{"compound": "Li2CO3 (lithium carbonate)", "space_group": "C2/m", "method": "mBJ", "calculated bandgap [eV]": 6.82, "measured": "Li2CO3 (C2/c): optical gap 7.5 eV (roughly, between 7.1 and 7.6 eV by the onset's assumed shape, at 295 K, by reflection electron energy loss spectroscopy)"}
{"compound": "pyrochlore Y2V2O7", "method": "PBE+U", "calculated E_g sampled on the k-grid (possibly larger than the full-zone gap, set to 0 when less than 0.1 eV) [eV]": 1.11}
{"compound": "Ba2In2O5 (barium indate)", "space_group": "Pmm2", "method": "GGA-PBE", "ΔE relative to Ima2 [meV per atom]": 57.65}
{"compound": "2H-MoSe2", "space_group": "P63/mmc", "system": "at 1 GPa", "method": "rev-vdW-DF2", "a [Å]": 3.291, "c lattice constant [Å]": 12.82, "theoretical density [g/cm³]": 7.010, "avg. NN distance r_NN [Å]": 2.535, "measured": "MoSe2 (2H, P63/mmc) at ambient pressure: a = 3.289, c = 12.92 Å (powder X-ray diffraction); MoSe2 (P63/mmc) at ambient pressure: density 6.9 g/cm³"}
{"compound": "dhcp aluminum", "method": "DFT-LDA", "remark": "without LO-TO splitting", "highest-frequency Γ mode without LO–TO splitting [1/cm]": 333}
{"compound": "GeBi2Te4", "system": "freestanding sheet, both in-plane lattice constants changed by +1.6%", "method": "HSE06@PBE", "remark": "doubtful", "E_vac − E_CBM [eV]": 4.86}
{"compound": "AgCuIn2S4", "space_group": "I-4", "method": "GGA-PBE", "theoretical density [g/cm³]": 4.683, "a [Å]": 5.722, "c lattice constant [Å]": 11.46, "average nearest-neighbor distance at the 4-coordinate In site [Å]": 2.518}
{"compound": "Pt4Ni2Ge2Si", "space_group": "Amm2", "method": "rSCAN", "calculated bandgap [eV]": 0.00}
{"compound": "ordered PbZr0.5Ti0.5O3", "space_group": "P4mm", "system": "biaxially strained by -3.6% in the (100) plane", "method": "CHGNet 0.3.0 (machine-learned potential)", "atomic volume [Å³/atom]": 14.0}
{"compound": "Zr4HfO10", "space_group": "Immm", "method": "SevenNet-l3i5 (machine-learned potential)", "formation energy from the elements [eV per atom]": -3.31}
{"compound": "MgNb3", "space_group": "Pm-3n", "method": "GGA-PBEsol", "formation energy from the elements [eV per atom]": 0.28}
{"compound": "ordered Ge2PBr0.5Cl0.5", "system": "freestanding sheet, +3% in-plane uniaxial strain perpendicular to the shortest lattice vector", "method": "GGA-PBEsol", "remark": "doubtful", "directional harmonic mean hole mass ⟨1/m_h*⟩⁻¹ [m₀]": 2.385}
{"compound": "KMnCO3F", "space_group": "P-6m2", "method": "PET-OMat-S (machine-learned potential)", "remark": "not the ground state; without LO-TO splitting", "highest-frequency Γ mode without LO–TO splitting [1/cm]": 1449}
{"compound": "ordered WSe1.25Te0.75", "space_group": "Cm", "system": "biaxially strained by -0.8% in the (100) plane", "method": "PBE+D3(BJ)", "a [Å]": 27.12, "lattice constant b [Å]": 3.332, "c lattice constant [Å]": 5.766, "theoretical density [g/cm³]": 9.868, "avg. NN distance r_NN [Å]": 2.579, "smallest first-neighbour distance of selenium [Å]": 2.525}
{"compound": "Cd3HgS3Se", "space_group": "Pm", "method": "GGA-PBEsol", "formation energy from the elements [eV per atom]": -0.50}
{"compound": "HfZr2SnS8", "space_group": "I-4", "method": "GGA-PBEsol", "theoretical density [g/cm³]": 5.023, "avg. NN distance r_NN [Å]": 2.483, "a [Å]": 6.157, "c lattice constant [Å]": 12.84, "d_avg (S site to first-shell neighbours) [Å]": 2.555}